Computed values

GeSi in #156
functional: HSE06@PBE
calculated widest gap in the density of states around E_F: 0.855 eV
calculated energy gap between occupied and unoccupied states: 0.855 eV
measured: Si0.5Ge0.5 (alloy, amorphous): optical gap 1.43 eV (film, hydrogenated a-Si,Ge:H, about 50 at.% Ge, magnetron sputtered, Tauc plot)

AlGa₂N₃ in #8
functional: HSE06@PBE
calculated widest gap in the density of states around E_F: 3.654 eV
calculated energy gap between occupied and unoccupied states: 3.654 eV
measured: AlGa2N3 (alloy, P63mc): band gap 4.09 eV (film, photoluminescence peak)

Pb₆SSe₃Te₂ in #6, neutral Se_{Pb} defect (site 2 of 6), 24-site supercell
functional: GGA-PBEsol
calculated widest gap in the density of states around E_F: 0.451 eV
calculated energy gap between occupied and unoccupied states: 0.451 eV

AsBaFZn in #129, O_{F} defect, 25% O substitution
functional: PBE+D3(BJ)
calculated widest gap in the density of states around E_F: 0.531 eV
calculated energy gap between occupied and unoccupied states: 0.000 eV

calcite-type indium orthoborate in #167, Si_{B} defect, substitution level 1/8
functional: PW91
calculated widest gap in the density of states around E_F: 2.169 eV
calculated energy gap between occupied and unoccupied states: 0.000 eV
measured: undoped InBO3 (R-3c): band gap 5.4 eV (powder)

potassium hexafluorobismuthate (KBiF₆) in #132, Sb_{Bi} defect, substitution level 1/4
functional: HSE06@PBE
calculated widest gap in the density of states around E_F: 5.282 eV
calculated energy gap between occupied and unoccupied states: 5.282 eV

K₅NaO₈Sb₂ in #3
functional: PW91
calculated widest gap in the density of states around E_F: 1.884 eV
calculated energy gap between occupied and unoccupied states: 1.884 eV

Cd₂Mg₃Se₆Zn in #8, P_{Se} defect (site 5 of 6), 16.7% P substitution
functional: HSE03
calculated widest gap in the density of states around E_F: 1.944 eV
calculated energy gap between occupied and unoccupied states: 0.000 eV

Al₂B₃N₅ in #8
functional: HSE06 hybrid DFT
calculated widest gap in the density of states around E_F: 4.292 eV
calculated energy gap between occupied and unoccupied states: 4.292 eV

GeSi₅ in #119, neutral Cuᵢ defect, 30-site supercell
functional: GGA-PBE
calculated widest gap in the density of states around E_F: 0.383 eV
calculated energy gap between occupied and unoccupied states: 0.000 eV

spinel magnesium gallate in #227, neutral Hᵢ defect, 28-site supercell
functional: DFT-LDA
calculated widest gap in the density of states around E_F: 3.325 eV
calculated energy gap between occupied and unoccupied states: 0.000 eV

LiNaNbO₆Sb in #146
functional: PBE0
calculated widest gap in the density of states around E_F: 4.881 eV
calculated energy gap between occupied and unoccupied states: 4.881 eV

polar orthorhombic zirconium oxide
functional: r2SCAN meta-GGA
calculated widest gap in the density of states around E_F: 4.401 eV
calculated energy gap between occupied and unoccupied states: 4.401 eV
measured: ZrO2 (phase not stated): band gap 5.8 eV (gate oxide)

Cl₈I₃Sb in #2
functional: HSE06@PBE
calculated widest gap in the density of states around E_F: 1.828 eV
calculated energy gap between occupied and unoccupied states: 1.828 eV

germanium(IV) nitride (Ge₃N₄) in #220, neutral Nᵢ defect, 28-site supercell
functional: PBE0
remark: doubtful
calculated widest gap in the density of states around E_F: 2.405 eV

AlGa₂InO₆ in #146, neutral v_{O} defect (site 2 of 2), 40-site supercell
functional: GGA-PBEsol
calculated widest gap in the density of states around E_F: 1.980 eV
calculated energy gap between occupied and unoccupied states: 1.980 eV

C₅Si₄Sn in #156
functional: DFT-LDA
calculated widest gap in the density of states around E_F: 0.969 eV
calculated energy gap between occupied and unoccupied states: 0.969 eV

GeO₄Si in #14, Sb_{Si} defect, 16.7% Sb substitution
functional: GGA-PBE
calculated widest gap in the density of states around E_F: 1.643 eV
calculated energy gap between occupied and unoccupied states: 0.000 eV

zinc blende cadmium(II) oxide
functional: LAK
calculated widest gap in the density of states around E_F: 0.201 eV
calculated energy gap between occupied and unoccupied states: 0.201 eV
measured: CdO (Fm-3m): optical gap 2.1 eV (mostly optical data, may exceed electronic gap)

aluminum arsenide (AlAs), neutral v_{Al} defect, 54-site supercell
functional: DFT-LDA
remark: doubtful: the moment doesn't fit the electron count, so bands are partly filled on this k-mesh
calculated widest gap in the density of states around E_F: 1.089 eV
calculated energy gap between occupied and unoccupied states: 0.000 eV
measured: undoped AlAs (zinc blende, F-43m): band gap 2.2 eV (300 K)

Mo₂ReS₈Ta in #25
functional: optB88-vdW
calculated widest gap in the density of states around E_F: 0.646 eV
calculated energy gap between occupied and unoccupied states: 0.646 eV

Li3PS4 in I-42m, neutral S vacancy, 32-atom cell
functional: r2SCAN+D4
calculated widest gap in the density of states around E_F: 2.593 eV
calculated energy gap between occupied and unoccupied states: 2.593 eV

silicon carbide (SiC) in #166, Ga_{Si} defect, substitution level 1/14
functional: GGA-PBE
calculated widest gap in the density of states around E_F: 0.233 eV
calculated energy gap between occupied and unoccupied states: 0.000 eV
measured: undoped SiC (phase not stated): band gap 2.3 eV (298 K, one of two polymorphs)

C₂HfSi in #8, -1.5% biaxial strain in the (112̄0) plane, indexed on the ordered cell
functional: GGA-PBEsol
calculated widest gap in the density of states around E_F: 0.804 eV
calculated energy gap between occupied and unoccupied states: 0.804 eV